Calculated properties

Mn3Au4In (I4/mmm) by DFT (PBEsol) (remark: not the ground state) -> V/N 16.5 Å³ per atom
beta-HgS, under uniaxial strain of -2.4% in the [111] direction by sX-LDA -> V/N 25.3 Å³ per atom [experiment: unstrained HgS (F-43m): volume = 25.05 Å³/atom (diffraction)]
MgCu2In2S5 (P1), atomic ordering with Cm symmetry by PET-OMat-S (machine-learned potential) -> V/N 22.0 Å³ per atom
HgZn6Te7 (R3m) by DFT (PBEsol) -> V/N 28.9 Å³ per atom
hexagonal CdTe by DFT (PBEsol) -> V/N 33.9 Å³ per atom [experiment: CdTe (F-43m): volume = 34.01 Å³/atom (diffraction)]
ScZnGaO4 (R3m) by PET-OMAD-S+D3(BJ) (machine-learned potential) -> V/N 11.1 Å³ per atom
LiCu3 (Pm-3m) by DFT (r2SCAN) -> V/N 11.7 Å³ per atom
MnNiSi (P6_3/mmc), at p = 3 GPa by HISS (remark: doubtful) -> V/N 12.2 Å³ per atom
Ta2NbC3 (Cmcm) by DFT (r2SCAN) -> V/N 11.2 Å³ per atom
RbIn2TiCl6 (R3), -0.75% biaxial strain in the (0001) plane by DFT (PBEsol) -> V/N 30.4 Å³ per atom
C3H9ClPb (P2_1/m), at p = 4 GPa by rVV10 -> V/N 9.3 Å³ per atom
Co4Ni5Pt (Amm2) by DFT (PBEsol) -> V/N 10.9 Å³ per atom
WGa12 (Im-3) by BEEF-vdW (remark: doubtful: this method may have relaxed the cell to another structure than the given one) -> V/N 18.8 Å³ per atom
Te (Pm-3m) by hybrid DFT (HSE06) -> V/N 31.5 Å³ per atom [experiment: Te (P3221): volume = 33.77 Å³/atom (diffraction)]
Sr3SiO (Imma), +1% (100) biaxial strain by PET-OMat-S+D3(BJ) (machine-learned potential) -> V/N 25.5 Å³ per atom [experiment: unstrained Sr3SiO (Pnma): volume = 25.54 Å³/atom (diffraction)]
Cd4SSe2Te (P4/mmm), at p = 1.5 GPa by OFR2 -> V/N 22.6 Å³ per atom
YB6 (Pm-3m), -1% (110) biaxial strain by DFT (r2SCAN) -> V/N 9.7 Å³ per atom
La2Pt (R-3m) by DFT (PBEsol) -> V/N 30.2 Å³ per atom
YPdGeSi (Cmcm), +1% (010) biaxial strain by PET-MAD-S 1.6 (machine-learned potential) -> V/N 18.7 Å³ per atom
AsH3 (Ama2) by rev-vdW-DF2 (remark: doubtful) -> V/N 15.5 Å³ per atom
In2AlGa2P4As (Cm) by DFT (r2SCAN) -> V/N 22.8 Å³ per atom
Co7Ni2Cu (P3m1), at p = 4 GPa by DFT (PBEsol) -> V/N 10.3 Å³ per atom
In7N2P2Sb3 (R3m) by DFT (PBEsol) -> V/N 25.9 Å³ per atom
RhNiZnGa (F-43m), +3.6% (110) biaxial strain by DFT (PBEsol) -> V/N 13.0 Å³ per atom